{"compound": "RbNiCl3", "space_group": "P63/mmc", "experimental value": "refractive index 1.693 (at 589 nm, in the basal plane, grain immersion in white light)", "method": "r2SCAN+U shifted to the HSE06 gap", "long-wavelength refractive index": 1.74, "high-frequency dielectric constant": 3.02, "optical constant n at 589 nm": 1.77, "optical birefringence (λ → ∞)": 0.033, "birefringence at a wavelength of 589 nm": 0.037, "Abbe number": 36}
{"compound": "BrI2In", "space_group": "P1, no. 1", "method": "r2SCAN shifted to the HSE06 gap+SOC", "long-wavelength refractive index": 2.21, "high-frequency dielectric constant": 4.91, "optical constant n at 589 nm": 2.38, "optical birefringence (λ → ∞)": 0.065, "birefringence at a wavelength of 589 nm": 0.083, "photon energy at which the direct absorption coefficient reaches 1 μm⁻¹ [eV]": 2.63}
{"compound": "Na2NpRh2S6", "space_group": "C2/m, no. 12", "method": "r2SCAN shifted to the HSE06 gap", "long-wavelength refractive index": 2.72, "high-frequency dielectric constant": 7.40, "optical constant n at 589 nm": 3.03, "optical birefringence (λ → ∞)": 0.403, "birefringence at a wavelength of 589 nm": 0.578, "photon energy at which the direct absorption coefficient reaches 1 μm⁻¹ [eV]": 2.38}
{"compound": "Br3ClI3Nb3S", "space_group": "P3m1, no. 156", "method": "r2SCAN+rVV10 shifted to the HSE06 gap", "long-wavelength refractive index": 2.80, "high-frequency dielectric constant": 7.84, "optical constant n at 589 nm": 2.78, "optical birefringence (λ → ∞)": 0.490, "birefringence at a wavelength of 589 nm": 0.409, "photon energy at which the direct absorption coefficient reaches 1 μm⁻¹ [eV]": 1.51}
{"compound": "RbHg2MnBr8", "space_group": "P-1", "method": "r2SCAN+U+rVV10 shifted to the HSE06 gap", "long-wavelength refractive index": 2.21, "high-frequency dielectric constant": 4.87, "optical constant n at 589 nm": 2.38, "optical birefringence (λ → ∞)": 0.262, "birefringence at a wavelength of 589 nm": 0.824, "photon energy at which the direct absorption coefficient reaches 1 μm⁻¹ [eV]": 1.59}
{"compound": "Cl6NaPb2Tl", "space_group": "R3, no. 146", "method": "r2SCAN+rVV10 shifted to the HSE06 gap", "long-wavelength refractive index": 1.96, "high-frequency dielectric constant": 3.82, "optical constant n at 589 nm": 2.02, "optical birefringence (λ → ∞)": 0.029, "birefringence at a wavelength of 589 nm": 0.031, "Abbe number": 19}
{"compound": "gold monosulfide", "space_group": "C2/m, no. 12", "method": "r2SCAN+rVV10 shifted to the HSE06 gap", "long-wavelength refractive index": 3.22, "high-frequency dielectric constant": 10.3, "optical constant n at 589 nm": 4.28, "optical birefringence (λ → ∞)": 0.986, "birefringence at a wavelength of 589 nm": 2.230, "photon energy at which the direct absorption coefficient reaches 1 μm⁻¹ [eV]": 1.93}
{"compound": "Fe2Ta2O7", "space_group": "C2/m", "method": "r2SCAN+U shifted to the HSE06 gap", "long-wavelength refractive index": 1.97, "high-frequency dielectric constant": 3.88, "optical constant n at 589 nm": 2.02, "optical birefringence (λ → ∞)": 0.046, "birefringence at a wavelength of 589 nm": 0.054, "Abbe number": 25}
{"compound": "CuS2Y", "space_group": "P2/m, no. 10", "method": "r2SCAN shifted to the HSE06 gap", "long-wavelength refractive index": 2.64, "high-frequency dielectric constant": 6.98, "optical constant n at 589 nm": 2.91, "optical birefringence (λ → ∞)": 0.090, "birefringence at a wavelength of 589 nm": 0.167, "photon energy at which the direct absorption coefficient reaches 1 μm⁻¹ [eV]": 2.52}
{"compound": "VF5", "space_group": "Pnma", "method": "r2SCAN+rVV10 shifted to the HSE06 gap", "long-wavelength refractive index": 1.74, "high-frequency dielectric constant": 3.04, "optical constant n at 589 nm": 1.79, "optical birefringence (λ → ∞)": 0.081, "birefringence at a wavelength of 589 nm": 0.089, "Abbe number": 25}
{"compound": "O6OsSr2Tl", "space_group": "P1, no. 1", "method": "r2SCAN shifted to the HSE06 gap", "long-wavelength refractive index": 3.01, "high-frequency dielectric constant": 9.05, "optical constant n at 589 nm": 2.95, "optical birefringence (λ → ∞)": 0.412, "birefringence at a wavelength of 589 nm": 0.497, "photon energy at which the direct absorption coefficient reaches 1 μm⁻¹ [eV]": 1.04}
{"compound": "CuK2P", "space_group": "Cmcm, no. 63", "method": "r2SCAN+rVV10 shifted to the HSE06 gap", "long-wavelength refractive index": 2.42, "high-frequency dielectric constant": 5.88, "optical constant n at 589 nm": 2.86, "optical birefringence (λ → ∞)": 0.411, "birefringence at a wavelength of 589 nm": 0.804, "photon energy at which the direct absorption coefficient reaches 1 μm⁻¹ [eV]": 2.24}
{"compound": "La2N2Te", "space_group": "C2/c, no. 15", "method": "r2SCAN shifted to the HSE06 gap", "long-wavelength refractive index": 2.97, "high-frequency dielectric constant": 8.79, "optical constant n at 589 nm": 3.40, "optical birefringence (λ → ∞)": 0.127, "birefringence at a wavelength of 589 nm": 0.318, "photon energy at which the direct absorption coefficient reaches 1 μm⁻¹ [eV]": 1.59}
{"compound": "Ca2AgTaO6", "space_group": "P21/m", "method": "r2SCAN shifted to the HSE06 gap", "long-wavelength refractive index": 2.44, "high-frequency dielectric constant": 5.96, "optical constant n at 589 nm": 3.33, "optical birefringence (λ → ∞)": 0.565, "birefringence at a wavelength of 589 nm": 1.664, "photon energy at which the direct absorption coefficient reaches 1 μm⁻¹ [eV]": 1.92}
{"compound": "CdO3Pb", "space_group": "Pnma, no. 62", "method": "r2SCAN shifted to the HSE06 gap", "long-wavelength refractive index": 2.49, "high-frequency dielectric constant": 6.20, "optical constant n at 589 nm": 2.60, "optical birefringence (λ → ∞)": 0.043, "birefringence at a wavelength of 589 nm": 0.138, "photon energy at which the direct absorption coefficient reaches 1 μm⁻¹ [eV]": 1.31}
{"compound": "BaF5OV", "space_group": "Pbcm, no. 57", "method": "r2SCAN shifted to the HSE06 gap", "long-wavelength refractive index": 1.66, "high-frequency dielectric constant": 2.75, "optical constant n at 589 nm": 1.68, "optical birefringence (λ → ∞)": 0.070, "birefringence at a wavelength of 589 nm": 0.077, "Abbe number": 39}